[PBEsol] tetragonal KBO2 (No. 122): ε(0) = 10.7
[LDA] rhombohedral RbAgBr2 (No. 166): ε(0) = 7.7
[PBEsol] rhombohedral GaAl2BP4 (No. 160), (0001)-plane biaxial strain: -2.4% (remark: doubtful): ε(0) = 11.2
[PBEsol] tetragonal InGa2Al2P5 (No. 119) (remark: doubtful): ε(0) = 12.1
[r²SCAN] AgTaO3 (C2/m), -0.8% biaxial strain in the (010) plane: ε(0) = 16.4; vs measured: unstrained AgTaO3 (R3c): static permittivity = 150 (powder, dielectric measurement at 1 MHz)
[r²SCAN] Fr2AgBiBr6 (Fm-3m): ε(0) = 11.6
[r²SCAN] monoclinic Mg2CdZnO4 (No. 8), (001) in-plane biaxial strain of +1%, no out-of-plane cell relaxation: ε(0) = 7.8
[PBEsol] triclinic SnHfSiGeO7 (No. 1): ε(0) = 20.3